Compound & Space group & Case & Theory & Remark & Result & measured \\
\hline
orthorhombic IrPS & Pca2$_{1}$, #29 & - & DFT-r2SCAN & - & density 9.30 g/cm³; energy above competing phases -212 meV/atom; cohesive energy 5.37 eV/atom & IrPS (pyrite type): density = 9.4 g/cm³ (298 K, X-ray density) \\
trigonal EuZn$_{2}$P$_{2}$ & P-3m1, #164 & - & DFT-r2SCAN & - & density 5.82 g/cm³; energy above competing phases -90 meV/atom; cohesive energy 3.24 eV/atom; states at Fermi level 0.13 per eV per atom & - \\
orthorhombic La$_{2}$Pd$_{8}$B & Amm2, #38 & - & DFT-r2SCAN & - & theoretical band gap 0.00 eV & - \\
Si: the Si(001) surface with 1 As, 1 P and 3 H added, structure 93a416 & - & - & DFT-r2SCAN & - & energy from the start -4.51 eV & - \\
LuCl3 & Cmcm & - & r2SCAN+rVV10 & - & volume 22.9 Å³ per atom & - \\
hexagonal YOsSi & P-62m, #189 & - & DFT-r2SCAN & - & formation energy -0.67 eV per atom & - \\
defective GaN (Δn_Mg = +2, Δn_O = +1, Δn_H = +2, Δn_Ga = −2, Δn_N = −1, q = −1, config. 328904) & - & - & our DFT code (PBEsol) & - & energy from the start -2.27 eV & - \\
threefold vacancy beside Si in ZrO2 at Δμ(O) = −3 eV & - & - & VASP (PBEsol, Makov-Payne) & - & relaxation energy of the first electron 0.800 eV; optical depth of the first electron 1.44 eV; correlation energy U -0.194 eV; binding energy 0.823 eV & - \\
trigonal Y$_{3}$SbAs$_{2}$ & P-3m1, #164 & - & r2SCAN+rVV10 & - & formation energy -1.67 eV per atom & - \\
CsWPt5Tl2 & P4/mmm & (001) surface & r2SCAN+rVV10 & - & work function 1.53 eV & - \\
LaPd3B & Pm-3m & (221) surface & r2SCAN+rVV10 & perhaps lowered by a distortion & surface energy 1.22 J/m² & - \\
orthorhombic BiSbS$_{3}$ & Pnma, #62 & - & DFT-r2SCAN & - & net magnetic moment 0.00 μB per atom & - \\
monoclinic RbBiO$_{2}$ & C2/c, #15 & - & DFT-HSE06 & - & theoretical band gap 3.05 eV & - \\
rhombohedral CaSnSe$_{2}$ & R-3m, #166 & - & r2SCAN+rVV10 & - & formation energy -1.33 eV per atom & - \\
alpha-Zn$_{3}$(BO$_{3}$)(PO$_{4}$) & - & - & DFT-HSE06 & - & theoretical band gap 5.30 eV & - \\
Cs3Rh4Zn2As6 & I4/mmm & (001) surface, another cut & r2SCAN+rVV10 & - & surface energy 0.55 J/m² & - \\
PbFCl-type YOCl & - & - & r2SCAN+rVV10 & - & density 4.66 g/cm³; energy above competing phases -111 meV/atom; cohesive energy 6.34 eV/atom & - \\
hcp Pb & - & - & DFT-PBE & - & formation energy 0.01 eV per atom & - \\
CsPt4Al4 & I4/m & - & DFT-r2SCAN & - & formation energy -0.78 eV per atom & - \\
Mn2Si2Y & I4/mmm & - & DFT-r2SCAN & - & largest atomic moment 2.37 μB; magnetisation 0.00 T; size of the spin polarisation at Fermi level 0.0 %; lead of parallel spins over the best other order -28 meV per magnetic atom & ordered moment = 2.4 μB (for Mn, 80 K, neutron powder diffraction) \\
NaCaPd2P2 & Pmc21 & (100) surface & DFT-r2SCAN & - & surface energy 0.95 J/m² & - \\
rhombohedral AgBa$_{2}$O$_{2}$I(0001) slab & R-3m, #166 & - & r2SCAN+rVV10 & - & surface energy 0.53 J/m² & - \\
monoclinic BaCuB$_{2}$O$_{5}$ & C2, #5 & neutral oxygen vacancy & DFT-r2SCAN & - & change of the net moment by a vacancy -2 μB & - \\
InSe: monolayer InSe with 3 O and 1 Se added, structure 20d390 & - & - & our DFT code (PBEsol) & - & energy from the start -0.24 eV & - \\
tetragonal SrTl$_{2}$Al$_{2}$ & I4/mmm, #139 & - & r2SCAN+rVV10 & - & formation energy -0.12 eV per atom & - \\
rhombohedral Hg$_{2}$GaTaO$_{6}$ & R-3, #148 & - & DFT-HSE06 & - & theoretical least direct gap 2.63 eV & - \\
GeMe3(NHMe), 150 °C & - & - & PySCF (B3LYP, small basis) & - & reaction energy on oxide -0.57 eV; log10 of the selectivity for oxide 11.7; log10 of the exposure that coats the hole, in Pa·s 7.54; log10 of the slower surface's coated share -11.2 & - \\
cubic PaAu$_{2}$In & Fm-3m, #225 & - & DFT-r2SCAN & - & largest atomic moment 0.67 μB; magnetisation 0.00 T; size of the spin polarisation at Fermi level 0.0 %; lead of parallel spins over the best other order -15 meV per magnetic atom & - \\
orthorhombic InGaS$_{3}$ & Cmc2$_{1}$, #36 & - & mBJ & - & theoretical excess of the least direct gap over the band gap in mBJ 0.11 eV & - \\
tetragonal Nb$_{5}$SiSb$_{2}$ & I4/mcm, #140 & - & DFT-r2SCAN & - & volume 18.0 Å³ per atom & - \\
orthorhombic MgTeO$_{4}$ & Pnc2, #30 & - & r2SCAN+rVV10 & - & net magnetic moment 0.00 μB per atom & - \\
orthorhombic Nd$_{3}$CuAl$_{5}$ & Pmma, #51 & hydrogen at an interstitial site & DFT-r2SCAN & 4f moments left out & binding energy of one added H atom 0.72 eV; volume that one added H atom takes up 0.3 Å³; change of the cell's net moment with one H atom added 0.00 μB & - \\